Formula	Space group	System	Functional	Result	observed
FePS3	C2/m	+2.25% biaxial strain in the (001) plane	HSEsol	maximum spin magnetic moment on a single atom 3.582 μ_B	unstrained FePS3 (monoclinic layered, C2/m): ordered moment 4.52 μB (single crystal, for Fe, 2 K, single-crystal neutron diffraction)
HfTi2NbO8	Cmmm	-	PBEsol	maximum spin magnetic moment on a single atom 0.250 μ_B	-
Tl2PdFeF7	Imma	-	PBE+U	maximum spin magnetic moment on a single atom 4.370 μ_B	-
NiWO4	P2/c	spins alternating (001) planes	r2SCAN	maximum spin magnetic moment on a single atom 1.657 μ_B; ΔE relative to the ferromagnetic (FM) start -5.28 meV per Ni atom	NiWO4 (P2/c): ordered moment 2.25 μB (for Ni, by neutron diffraction, on a single crystal)
Sr2MnIn2O6	I4/mmm	-	PBE+U	maximum spin magnetic moment on a single atom 4.000 μ_B	-
MgCoO2	Pmmm	-	AM05	maximum spin magnetic moment on a single atom 2.271 μ_B	-
EuCu4Ga8	Fmmm	-	PBE+U	maximum spin magnetic moment on a single atom 6.700 μ_B	-
MnNiCl2I2	Cm	+2.4% uniaxial strain along [001]	rev-vdW-DF2	maximum spin magnetic moment on a single atom 4.356 μ_B; E(ε) − E(0) 2.048 meV atom⁻¹; uniaxial stress σ (positive in tension) 1.179 GPa	-
CuAlCr4S8	F-43m	at 12 GPa	HSE06	maximum spin magnetic moment on a single atom 2.959 μ_B	CuAlCr4S8 (F-43m) at ambient pressure: ordered moment 2.2 μB (for Cr, 2 K, powder neutron diffraction)
Mg2Ni2Ta2O9	P-3c1	-	r2SCAN	maximum spin magnetic moment on a single atom 1.690 μ_B	-
GdLaPd4	F-43m	+2% biaxial strain in the (001) plane	r2SCAN	maximum spin magnetic moment on a single atom 6.836 μ_B	-
melilite-type Ba2CoGe2O7	-	-	r2SCAN	maximum spin magnetic moment on a single atom 2.650 μ_B	ordered moment 2.7 μB (melilite type, orthorhombic Cmm2 description, single crystal, for Co, 4 K, spherical neutron polarimetry)
BaCrF5	P212121	-	PBE+U	maximum spin magnetic moment on a single atom 2.910 μ_B	-
FeSe	Cmme	+3% uniaxial strain along [010], other dimensions held	r2SCAN+rVV10	maximum spin magnetic moment on a single atom 2.768 μ_B	-
rutile FeF2	P42/mnm	on the lattice of MnF2	r2SCAN+rVV10	maximum spin magnetic moment on a single atom 3.439 μ_B	unstrained FeF2 (P42/mnm): ordered moment 4.05 μB (for Fe, at a low temperature)
VOCl	Pmmn	+2.25% biaxial strain in the (001) plane	r2SCAN+D3(BJ)	maximum spin magnetic moment on a single atom 1.544 μ_B; E(ε) − E(0) 10.01 meV atom⁻¹; mean in-plane stress σ_∥ (positive = tensile) 4.305 GPa	unstrained VOCl (Pmmn): ordered moment 1.3 μB (for V, 2 K, neutron powder diffraction)